Calculated properties

| Crystal | Space group | System | Functional | Remark | Result | expt. |
|---|---|---|---|---|---|---|
| monoclinic CoV2O6 | - | - | r2SCAN+U, under hydrostatic pressure | - | B (hydrostatic compression) 32 GPa | - |
| Li5TiAs3 | No. 14 | - | HSE06 | - | computed Eg 1.45 eV | - |
| Fe13Co2 | No. 12 | - | r2SCAN | - | site magnetic moment (max.) 2.86 Bohr magnetons; magnetisation μ0M 2.54 T; modulus of the electron spin polarization P(EF) 63 %; energy by which FM order is favored over the best competing order 106.4 meV per magnetic atom | - |
| Li2CaI4 | No. 65 | - | r2SCAN+rVV10 | - | bulk elastic modulus 19 GPa | - |
| C13H7NF4 | No. 2 | - | HSE06+D3 | - | computed direct gap Eg^dir 3.35 eV; ρ 1.59 g/cc; energy relative to the most stable decomposition products 370 meV per atom | - |
| KScTe2 | No. 166 | - | r2SCAN | - | cell volume per atom 32.6 Å3/atom | - |
| CdAl2O(BO3)2 | No. 155 | - | r2SCAN | - | ρ 3.25 g/cc; energy relative to the most stable decomposition products 24 meV per atom; E_coh per atom 6.05 eV atom⁻¹ | - |
| Pt3In2 | P63/mmc | - | r2SCAN | - | shear modulus G 64 GPa; Young's modulus E 166 GPa | - |
| LiTlS | No. 129 | - | r2SCAN | - | net magnetization 0.00 μB/atom | - |
| Ba3MoN4 | Pbca | - | r2SCAN | - | cell volume per atom 21.5 Å3/atom | - |
| fluorite-type PtIn2 | - | - | revTPSS | - | net magnetization 0.00 μB/atom | - |
| Sc4Mn4Si7 | No. 139 | - | r2SCAN | - | net magnetization 0.00 μB/atom | - |
| LiCo2Ni5 | Fmm2 | - | r2SCAN | - | computed Eg 0.00 eV | - |
| SmNiGa4 | No. 63 | - | PBEsol | 4f moments left out | net magnetization 0.00 μB/atom | - |
| ordered W0.75Mo0.25 | No. 225 | - | r2SCAN | - | ρ 16.97 g/cc; energy relative to the most stable decomposition products 2 meV per atom; E_coh per atom 7.39 eV atom⁻¹; electronic density of states at the Fermi level N(EF) 0.45 per eV per atom | - |
| Fe7Al12 | P-1 | - | PBEsol | - | net magnetization 0.00 μB/atom | - |
| cubic perovskite SrSiO3 | - | - | r2SCAN | - | ρ 5.55 g/cc; energy relative to the most stable decomposition products 278 meV per atom; E_coh per atom 5.99 eV atom⁻¹ | SrSiO3 (monoclinic, C2/c): density 3.65 g/cm³ |
| Al2SiTe | No. 33 | - | r2SCAN | - | net magnetization 0.00 μB/atom | - |
| MgVO3 | Cmcm | - | r2SCAN+U+rVV10 | - | cell volume per atom 13.8 Å3/atom | MgVO3 (Cmmm): volume 13.88 Å³/atom (diffraction) |
| SrCa2N2 | No. 164 | - | r2SCAN+rVV10 | - | ρ 3.56 g/cc; energy relative to the most stable decomposition products 26 meV per atom; E_coh per atom 4.08 eV atom⁻¹ | - |
| fluorite-type MnF2 | - | - | the RPA on the spins' coupling (on r2SCAN+U's orbitals) | - | FM stabilisation energy in the random-phase approximation (RPA) -6 meV per magnetic atom | - |
| Ba5Bi2Te2S6 | No. 164 | - | r2SCAN+rVV10 | - | bulk elastic modulus 39 GPa | - |
| NaCl-type KBr | - | - | HSE06 | - | computed direct gap Eg^dir 5.68 eV | band gap 7.4 eV |
| MgTiNi | No. 129 | temperature: 300 | r2SCAN | - | fractional four-phonon contribution to the inverse lifetime of heat-carrying phonons at 300 K from Boltzmann transport theory at the r2SCAN level 7.0 %; phonon MFP at 50% of cumulative κL at 300 K from the Boltzmann transport equation with r2SCAN 7.2 nm | - |
| Ca2SnSe4 | Cmmm | - | r2SCAN+rVV10 | - | heat of formation -1.47 eV atom⁻¹ | - |
| Ba2Sr(AsO4)2 | R-3m | - | r2SCAN | - | bulk elastic modulus 81 GPa | - |
| Cu2ZnIn2S5 | No. 8 | - | r2SCAN | - | heat of formation -0.70 eV atom⁻¹ | - |
| HfVSi | No. 139 | - | r2SCAN | the magnetic order is undecided | site magnetic moment (max.) 0.64 Bohr magnetons; magnetisation μ0M 0.00 T; modulus of the electron spin polarization P(EF) 0.00 %; energy by which FM order is favored over the best competing order -3 meV per magnetic atom | - |
| MgI2·2H2O | C2/m | - | HSE06 | - | computed Eg 4.92 eV | - |
| antiperovskite Nd3SnN | - | - | r2SCAN | - | ρ 7.50 g/cc; energy relative to the most stable decomposition products -22 meV per atom; electronic density of states at the Fermi level N(EF) 0.58 per eV per atom | - |
| CuCdGaS3 | Cm | - | r2SCAN | - | electronic part of the relative permittivity at the r²SCAN level 6.92 | - |
| TiP | No. 109 | - | r2SCAN | - | heat of formation -1.13 eV atom⁻¹ | TiP (hexagonal, P63/mmc): formation enthalpy -283 kJ/mol (298 K) |